Computed values

- VH [Cccm]: HSE06 calculated band gap 0.0 eV
- B2 PdCu [Pm-3m]: HSE06 volume 14 A^3/atom; vs measured: volume = 13.34 Å³/atom (diffraction)
- rhombohedral Mg1 Sr1 Te2 [R-3m]: LDA mh* (harmonic average over directions) 0.287 m₀
- trigonal C5 Si2 Ta2 Zr1 [P3m1]: r2SCAN D_calc 7.256 g cm⁻³, mean nearest-neighbour (NN) spacing 2.000 Å, unit-cell parameter a 3.290 Å, c 13.90 Å, mean distance d_avg of the 4 nearest atoms from the Zr site 2.140 Å
- tetragonal Cu2 Pt1 Zr1 [P4/mmm]: r2SCAN E_form -0.3 eV per atom
- tetragonal Al1 Ge1 Pt2 Sr1 [I-4m2]: MACE-MPA-0 (machine-learned potential) frequency of the lowest Γ-point optical mode (negative values denote imaginary frequencies) 81.73 cm-1
- trigonal Hg1 Se3 Te1 Zn3 [P3m1]: PET-MAD-S 1.6 (machine-learned potential) (remark: without LO-TO splitting) highest Γ-point phonon frequency 222 cm-1
- trigonal Ge1 Si1 [P-3m1], +0.75% equibiaxial strain in (0001): BEEF-vdW ΔE vs. the undeformed cell 1.335 meV atom⁻¹, mean in-plane stress σ∥ (positive = tensile) 1.335 GPa
- antiperovskite Sr₃PbO [Pm-3m], -1% equibiaxial strain in (110): r2SCAN ΔE vs. the undeformed cell 1.915 meV atom⁻¹, mean in-plane stress σ∥ (positive = tensile) -1.116 GPa
- trigonal Li1 Na1 Nb2 S4 [P-3m1]: PBEsol mh* (harmonic average over directions) 0.610 m₀, polycrystalline shear modulus in the Voigt-Reuss-Hill approximation 57.61 GPa, VRH-averaged elastic modulus E 141.4 GPa, elastic modulus C11 188.6 GPa, elastic modulus C12 53.36 GPa
- monoclinic Co1 Pd1 Si2 [P2₁]: r2SCAN volume 12 A^3/atom
- tetragonal La1 Mg4 Zn1 [P4/mmm]: HSE06 calculated band gap 0.0 eV
- hexagonal yttrium sesquioxide [P-3m1], +1.6% equibiaxial strain in (0001): r2SCAN strain perpendicular to the (0001) plane -1.775 %
- orthorhombic Al1 I3 Na2 [Immm]: r2SCAN+SOC volume 35 A^3/atom
- Ag2SnF6 [P-31m]: HSE06+BSE electron–hole binding energy of the lowest direct excitonic state 1.237 eV
- CaAl2SeTe3 [P1]: PBEsol (remark: doubtful: the cells may differ in a second way, such as a distortion that only some of them made, so their differences needn't come from the stated change) frequency of the lowest Γ-point optical mode (negative values denote imaginary frequencies) 53.96 cm-1
- trigonal Pt1 S3 Se5 Zr3 [P3m1]: LDA calculated minimum direct energy gap 0.789 eV
- CsCl-type MnPd, +2% equibiaxial strain in (110): PBEsol (remark: not the ground state) frequency of the lowest Γ-point optical mode (negative values denote imaginary frequencies) 182.7 cm-1
- monoclinic P8 Si5 Sn1 [Pm]: r2SCAN (remark: doubtful: the gap is so narrow that the bands may be inverted) mh* (harmonic average over directions) 0.763 m₀
- tetragonal Br6 Po1 Rb2 [I4/m]: r2SCAN mh* (harmonic average over directions) 1.631 m₀
- rhombohedral Cd1 Ga1 Sb1 Te1 [R3m], +1.5% equibiaxial strain in (0001): optB88-vdW calculated band gap 0.0 eV
- orthorhombic Ag2 Sc1 Ti1 [Pmma]: SevenNet-l3i5 (machine-learned potential) (remark: doubtful: it relaxed to a cell whose proportions differ from the given one's by over 8%) volume 19 A^3/atom
- tetragonal Al2 As1 Sb1 [P-4m2]: LDA (remark: without LO-TO splitting) highest Γ-point phonon frequency 361 cm-1
- cubic Al2 Nb1 Ti1 [Fm-3m]: PBEsol D_calc 5.038 g cm⁻³, mean nearest-neighbour (NN) spacing 2.752 Å, unit-cell parameter a 6.356 Å, mean distance d_avg of the 8 nearest atoms from the Al site 2.752 Å
- rhombohedral Ag4 Ru1 [R-3m], cell parameters taken from RuPt₄: HSE06 (remark: doubtful) total magnetic moment per atom 0.3 μB/atom
- cubic Hf1 K2 O6 W1 [Fm-3m]: PBEsol θD^el 574.9 K
- trigonal As1 Au1 Pb1 [P3m1]: PBEsol volume 24 A^3/atom
- trigonal Ge3 Si8 Sn1 [P3m1]: PBEsol polycrystalline shear modulus in the Voigt-Reuss-Hill approximation 49.35 GPa, VRH-averaged elastic modulus E 122.8 GPa, elastic modulus C11 148.3 GPa, elastic modulus C12 50.03 GPa, elastic modulus C13 38.19 GPa, elastic modulus C33 168.9 GPa
- monoclinic Au1 Cs2 Ga1 H6 [Cm]: r2SCAN volume 20 A^3/atom
- tetragonal Ag4 Au2 Nb1 Se8 Ta1 [P-4m2]: PET-MAD-S 1.6 (machine-learned potential) polycrystalline shear modulus in the Voigt-Reuss-Hill approximation 13.56 GPa, VRH-averaged elastic modulus E 34.38 GPa, elastic modulus C11 33.11 GPa, elastic modulus C12 17.88 GPa, elastic modulus C13 10.97 GPa, elastic modulus C33 88.66 GPa
- Si3Ge [Fm-3m], on the lattice of Ga3Ge: SCAN+rVV10 (remark: doubtful: the k-mesh, or the interpolation on it, may be too coarse) DOS near EF (about ±0.2 eV) 0.444 states/eV per atom, ⟨vF⟩ 14.30 10⁵ m/s
- monoclinic Br5 Hf1 I1 Ru1 [Cm]: TPSSh calculated band gap 2.5 eV